Relaxed structures from a DFT study of Er on Bi's site in Bi2Se3 (R-3m)

They can include metastable forms and reference structures, such as a clean host or a free molecule. Learned potentials proposed many of the starting structures, and made any amorphous part.

A periodic cell (Bi19ErSe30), relaxed in r2SCAN+rVV10:
50
Lattice="-10.3616 3.5894 0 -4.1447 -4.7858 -9.76 -6.217 -5.9823 9.76" pbc="T T T"
Bi -12.433 -2.395 -7.821
Bi -8.295 -2.394 -7.826
Se -14.509 -3.582 -6.27
Se -10.359 -3.58 -6.269
Se -6.225 -3.583 -6.274
Se -12.437 0.006 -6.266
Se -16.59 -4.795 -3.494
Se -12.446 -4.793 -3.48
Se -8.294 -4.789 -3.475
Se -14.511 -1.208 -3.496
Se -10.353 -1.217 -3.467
Se -6.223 -1.202 -3.477
Bi -6.227 -5.991 -1.95
Bi -4.141 -2.381 -1.954
Bi -18.666 -5.974 -1.924
Bi -14.523 -5.995 -1.937
Bi -10.366 -5.982 -1.915
Bi -12.438 -2.404 -1.935
Bi -8.301 -2.388 -1.916
Bi -10.354 1.213 -1.926
Se -16.585 -7.179 -0.004
Se -12.441 -7.182 -0.005
Se -8.294 -7.185 -0.002
Se -10.362 -3.586 0.002
Se -8.296 0.003 -0.003
Se -4.151 0.002 -0.006
Se -6.147 -3.63 0.057
Se -14.515 -3.509 0.054
Se -12.511 -0.039 0.051
Er -14.503 -1.199 1.787
Bi -10.367 -8.376 1.944
Bi -8.273 -4.8 1.95
Bi -10.369 -1.214 1.947
Bi -6.202 -1.209 1.938
Bi -2.085 -1.211 1.937
Bi -16.578 -4.767 1.954
Bi -12.434 -4.769 1.95
Se -6.153 -5.946 3.414
Se -4.139 -2.455 3.398
Se -12.49 -2.356 3.409
Se -14.503 -5.971 3.495
Se -10.363 -5.975 3.499
Se -8.281 -2.392 3.495
Se -8.286 -7.188 6.269
Se -14.536 -3.605 6.274
Se -10.379 -3.576 6.278
Se -6.226 -3.588 6.277
Bi -12.45 -4.784 7.847
Bi -8.297 -4.775 7.835
Se -6.216 -5.979 9.751

A periodic cell (Bi19ErSe30, charge +2), relaxed in r2SCAN+rVV10:
50
Lattice="-10.3616 3.5894 0 -4.1447 -4.7858 -9.76 -6.217 -5.9823 9.76" pbc="T T T"
Bi -8.268 -2.482 -7.828
Bi -12.384 -2.313 -7.766
Se -6.187 -3.579 -6.251
Se -12.396 0.083 -6.251
Se -10.34 -3.577 -6.249
Se -14.455 -3.527 -6.229
Se -16.604 -4.81 -3.517
Se -12.442 -4.812 -3.502
Se -8.317 -4.78 -3.513
Se -14.49 -1.212 -3.541
Se -10.363 -1.195 -3.504
Se -6.222 -1.174 -3.492
Bi -14.527 -5.967 -1.958
Bi -6.248 -6.012 -1.992
Bi -12.48 -2.39 -2.035
Bi -8.323 -2.397 -1.997
Bi -4.126 -2.355 -2.008
Bi -18.656 -5.963 -1.88
Bi -10.364 -6.01 -1.934
Bi -10.383 1.211 -1.906
Se -10.367 -10.734 -0.005
Se -12.436 -7.152 0.003
Se -8.263 -7.153 0.009
Se -16.568 -7.147 0.041
Se -6.217 -3.58 -0.02
Se -14.518 -3.499 -0.027
Se -4.101 -0.062 -0.001
Se -12.44 -0.033 0.02
Se -10.293 -3.62 0.124
Se -8.422 -0.032 0.134
Er -14.528 -1.014 1.503
Bi -10.355 -8.35 1.937
Bi -12.584 -4.863 1.926
Bi -16.507 -4.824 1.917
Bi -8.456 -4.695 1.867
Bi -10.237 -1.041 1.938
Bi -6.151 -1.195 1.962
Bi -2.042 -1.177 1.955
Se -4.115 -2.459 3.363
Se -14.53 -6.111 3.483
Se -10.431 -5.915 3.47
Se -8.284 -2.355 3.48
Se -15.744 -2.484 3.572
Se -13.343 -2.517 3.555
Se -8.236 -7.139 6.221
Se -10.435 -3.584 6.262
Se -6.213 -3.602 6.266
Se -14.487 -3.673 6.458
Bi -8.263 -4.782 7.824
Bi -12.36 -4.792 7.876

A periodic cell (Bi37ErSe57), relaxed in r2SCAN+rVV10:
95
Lattice="-4.1447 9.5717 -9.76 -14.5063 3.5894 0 -4.1447 11.9646 9.76" pbc="T T T"
Se -4.145 9.57 -9.747
Bi -16.581 11.959 -7.811
Bi -12.435 11.964 -7.81
Bi -8.293 11.968 -7.813
Se -4.147 7.176 -6.258
Se -14.508 10.769 -6.255
Se -10.362 10.767 -6.258
Se -6.22 10.765 -6.259
Se -16.583 14.353 -6.255
Se -12.437 14.354 -6.252
Se -8.288 14.359 -6.248
Se -10.357 5.982 -3.47
Se -6.213 5.986 -3.465
Se -16.578 9.574 -3.466
Se -12.43 9.571 -3.465
Se -8.282 9.569 -3.466
Se -4.143 9.57 -3.475
Se -10.339 13.145 -3.456
Se -14.504 13.157 -3.461
Se -6.212 13.156 -3.467
Se -16.578 16.743 -3.463
Se -12.452 16.734 -3.455
Se -8.291 16.749 -3.475
Bi -12.432 4.783 -1.921
Bi -8.291 4.784 -1.908
Bi -4.142 4.777 -1.914
Bi -14.499 8.368 -1.91
Bi -10.361 8.372 -1.907
Bi -6.218 8.374 -1.922
Bi -16.568 11.961 -1.925
Bi -12.427 11.953 -1.891
Bi -8.293 11.969 -1.915
Bi -18.647 15.561 -1.925
Bi -14.491 15.558 -1.91
Bi -10.352 15.555 -1.898
Bi -6.217 15.563 -1.913
Bi -12.437 19.149 -1.913
Bi -8.291 19.144 -1.923
Bi -16.577 19.151 -1.909
Se -10.361 3.588 0.016
Se -6.216 3.587 0.014
Se -2.072 3.586 0.014
Se -12.433 7.177 0.016
Se -8.289 7.177 0.018
Se -14.504 10.766 0.015
Se -10.36 10.766 0.016
Se -12.428 14.356 0.018
Se -8.291 14.356 0.012
Se -18.651 17.947 0.014
Se -14.503 17.947 0.016
Se -10.362 17.944 0.014
Se -20.724 21.535 0.013
Se -16.578 21.535 0.014
Se -12.434 21.534 0.016
Se -4.145 7.259 0.075
Se -6.147 10.726 0.075
Se -16.65 14.314 0.075
Er -4.148 9.568 1.799
Bi -14.512 5.98 1.949
Bi -12.442 16.742 1.947
Bi -8.292 16.744 1.945
Bi -14.511 20.332 1.948
Bi -10.366 20.334 1.945
Bi -10.365 5.977 1.951
Bi -6.216 6.001 1.966
Bi -16.581 9.59 1.964
Bi -12.432 9.566 1.954
Bi -8.27 9.559 1.968
Bi -14.522 13.148 1.964
Bi -6.2 13.146 1.962
Bi -10.36 13.153 1.952
Bi -16.597 16.738 1.961
Bi -18.654 20.335 1.951
Se -6.157 8.407 3.425
Se -16.64 11.999 3.42
Se -18.651 15.482 3.419
Se -14.506 8.372 3.506
Se -10.363 8.369 3.509
Se -12.431 11.96 3.507
Se -8.285 11.963 3.514
Se -14.51 15.55 3.51
Se -10.363 15.552 3.503
Se -6.219 15.555 3.503
Se -16.582 19.145 3.506
Se -12.436 19.14 3.504
Se -14.503 10.766 6.29
Se -10.361 10.771 6.288
Se -6.218 10.767 6.285
Se -16.579 14.356 6.282
Se -12.432 14.357 6.29
Se -8.288 14.382 6.302
Se -18.649 17.946 6.29
Bi -14.508 13.161 7.839
Bi -10.367 13.164 7.856
Bi -6.207 13.161 7.853

A periodic cell (Bi19ErSe30), relaxed in HSE06:
50
Lattice="-10.3616 3.5894 0 -4.1447 -4.7858 -9.76 -6.217 -5.9823 9.76" pbc="T T T"
Bi -12.433 -2.397 -7.842
Bi -8.287 -2.389 -7.846
Se -14.506 -3.581 -6.321
Se -10.356 -3.578 -6.333
Se -6.222 -3.583 -6.329
Se -12.439 0.004 -6.323
Se -16.589 -4.79 -3.435
Se -12.452 -4.789 -3.428
Se -8.299 -4.79 -3.414
Se -14.513 -1.212 -3.446
Se -10.355 -1.218 -3.415
Se -6.221 -1.2 -3.425
Bi -18.67 -5.974 -1.904
Bi -14.524 -6.006 -1.924
Bi -10.374 -5.983 -1.897
Bi -6.229 -5.983 -1.93
Bi -12.442 -2.401 -1.915
Bi -8.305 -2.382 -1.905
Bi -4.148 -2.386 -1.933
Bi -10.352 1.222 -1.913
Se -16.586 -7.181 -0.006
Se -12.439 -7.184 -0.008
Se -8.294 -7.184 -0.004
Se -10.364 -3.585 -0.002
Se -12.499 -0.033 0.047
Se -8.295 0.003 -0.008
Se -4.152 0.003 -0.008
Se -6.159 -3.625 0.053
Se -14.514 -3.519 0.051
Er -14.503 -1.195 1.765
Bi -10.367 -8.376 1.924
Bi -16.575 -4.772 1.936
Bi -12.431 -4.772 1.932
Bi -8.266 -4.8 1.932
Bi -10.368 -1.216 1.93
Bi -6.196 -1.216 1.918
Bi -2.083 -1.215 1.921
Se -14.5 -5.965 3.447
Se -10.358 -5.977 3.442
Se -6.172 -5.963 3.378
Se -12.467 -2.372 3.369
Se -8.276 -2.392 3.438
Se -4.136 -2.425 3.366
Se -8.299 -7.189 6.328
Se -14.538 -3.608 6.324
Se -10.375 -3.581 6.33
Se -6.229 -3.59 6.332
Bi -12.454 -4.781 7.867
Bi -8.295 -4.772 7.858
Se -6.217 -5.978 9.748

A periodic cell (Bi19ErSe30, charge +2), relaxed in HSE06:
50
Lattice="-10.3616 3.5894 0 -4.1447 -4.7858 -9.76 -6.217 -5.9823 9.76" pbc="T T T"
Bi -8.265 -2.483 -7.846
Bi -12.381 -2.314 -7.782
Se -10.34 -3.569 -6.294
Se -6.181 -3.575 -6.297
Se -14.446 -3.513 -6.26
Se -12.395 0.076 -6.292
Se -16.605 -4.801 -3.474
Se -12.447 -4.807 -3.465
Se -8.319 -4.773 -3.474
Se -14.486 -1.216 -3.503
Se -10.365 -1.195 -3.469
Se -6.22 -1.169 -3.454
Bi -14.533 -5.965 -1.953
Bi -6.253 -6.008 -1.972
Bi -12.488 -2.384 -2.023
Bi -8.324 -2.397 -1.991
Bi -4.132 -2.355 -1.984
Bi -18.66 -5.956 -1.862
Bi -10.365 -6.012 -1.922
Bi -10.378 1.219 -1.9
Se -10.368 -10.728 -0.013
Se -8.261 -7.153 0.004
Se -16.57 -7.142 0.035
Se -12.432 -7.15 0.001
Se -6.22 -3.575 -0.02
Se -14.521 -3.51 -0.029
Se -4.099 -0.063 -0.005
Se -12.437 -0.028 0.018
Se -10.289 -3.619 0.126
Se -8.429 -0.033 0.133
Er -14.529 -1.032 1.499
Bi -8.479 -4.68 1.844
Bi -10.35 -8.352 1.916
Bi -12.589 -4.874 1.911
Bi -16.501 -4.837 1.901
Bi -6.136 -1.196 1.945
Bi -2.047 -1.179 1.94
Bi -10.216 -1.021 1.923
Se -4.114 -2.447 3.337
Se -14.53 -6.114 3.442
Se -10.436 -5.917 3.427
Se -8.272 -2.345 3.437
Se -13.355 -2.556 3.549
Se -15.732 -2.524 3.567
Se -8.247 -7.143 6.268
Se -10.437 -3.594 6.313
Se -6.219 -3.602 6.31
Se -14.486 -3.659 6.474
Bi -8.256 -4.791 7.844
Bi -12.364 -4.784 7.881

A periodic cell (Bi19ErSe30), relaxed in DD-RSH-CAM:
50
Lattice="-10.3616 3.5894 0 -4.1447 -4.7858 -9.76 -6.217 -5.9823 9.76" pbc="T T T"
Bi -12.433 -2.397 -7.837
Bi -8.287 -2.388 -7.841
Se -14.506 -3.58 -6.303
Se -10.355 -3.577 -6.317
Se -6.221 -3.582 -6.314
Se -12.44 0.004 -6.307
Se -16.59 -4.791 -3.452
Se -14.513 -1.213 -3.463
Se -12.452 -4.79 -3.445
Se -8.299 -4.79 -3.429
Se -10.356 -1.219 -3.431
Se -6.221 -1.199 -3.441
Bi -18.67 -5.975 -1.91
Bi -14.524 -6.007 -1.931
Bi -10.374 -5.983 -1.903
Bi -6.229 -5.983 -1.935
Bi -12.442 -2.401 -1.921
Bi -8.305 -2.382 -1.911
Bi -4.148 -2.386 -1.939
Bi -10.352 1.223 -1.92
Se -16.586 -7.181 -0.006
Se -12.439 -7.183 -0.008
Se -8.294 -7.185 -0.003
Se -10.364 -3.585 -0.002
Se -14.514 -3.523 0.049
Se -12.497 -0.031 0.045
Se -8.296 0.003 -0.008
Se -4.152 0.003 -0.007
Se -6.161 -3.622 0.052
Er -14.503 -1.195 1.775
Bi -10.366 -8.376 1.929
Bi -16.575 -4.774 1.941
Bi -12.431 -4.774 1.937
Bi -8.267 -4.8 1.938
Bi -10.366 -1.215 1.935
Bi -6.198 -1.214 1.923
Bi -2.081 -1.214 1.926
Se -6.175 -5.965 3.395
Se -12.464 -2.373 3.385
Se -4.136 -2.42 3.383
Se -14.5 -5.965 3.465
Se -10.358 -5.977 3.459
Se -8.275 -2.391 3.456
Se -8.3 -7.189 6.311
Se -14.537 -3.608 6.307
Se -10.374 -3.584 6.313
Se -6.229 -3.591 6.316
Bi -12.454 -4.78 7.862
Bi -8.296 -4.773 7.852
Se -6.217 -5.978 9.748

A periodic cell (Bi19ErSe30, charge +2), relaxed in DD-RSH-CAM:
50
Lattice="-10.3616 3.5894 0 -4.1447 -4.7858 -9.76 -6.217 -5.9823 9.76" pbc="T T T"
Bi -8.265 -2.481 -7.839
Bi -12.383 -2.317 -7.777
Se -10.34 -3.567 -6.277
Se -6.181 -3.574 -6.28
Se -12.395 0.078 -6.276
Se -14.448 -3.518 -6.244
Se -16.607 -4.803 -3.49
Se -12.448 -4.809 -3.483
Se -8.32 -4.773 -3.488
Se -14.486 -1.218 -3.52
Se -10.366 -1.195 -3.486
Se -6.22 -1.169 -3.471
Bi -14.534 -5.967 -1.959
Bi -6.252 -6.006 -1.979
Bi -12.486 -2.386 -2.029
Bi -8.325 -2.395 -1.997
Bi -4.131 -2.355 -1.995
Bi -18.66 -5.958 -1.867
Bi -10.366 -6.011 -1.928
Bi -10.378 1.218 -1.903
Se -10.368 -10.728 -0.013
Se -8.262 -7.152 0.004
Se -16.57 -7.143 0.037
Se -12.432 -7.149 0
Se -6.225 -3.571 -0.025
Se -14.52 -3.511 -0.03
Se -4.097 -0.064 -0.003
Se -12.432 -0.026 0.015
Se -10.288 -3.62 0.126
Se -8.428 -0.034 0.135
Er -14.531 -1.028 1.502
Bi -10.35 -8.351 1.923
Bi -12.585 -4.87 1.917
Bi -16.503 -4.834 1.908
Bi -8.468 -4.686 1.852
Bi -2.044 -1.178 1.947
Bi -10.225 -1.031 1.93
Bi -6.141 -1.193 1.951
Se -10.432 -5.915 3.442
Se -4.114 -2.445 3.35
Se -14.529 -6.112 3.457
Se -8.273 -2.347 3.452
Se -13.356 -2.551 3.562
Se -15.734 -2.519 3.582
Se -8.243 -7.142 6.25
Se -10.439 -3.595 6.298
Se -6.218 -3.604 6.294
Se -14.483 -3.664 6.467
Bi -8.257 -4.789 7.837
Bi -12.364 -4.788 7.881
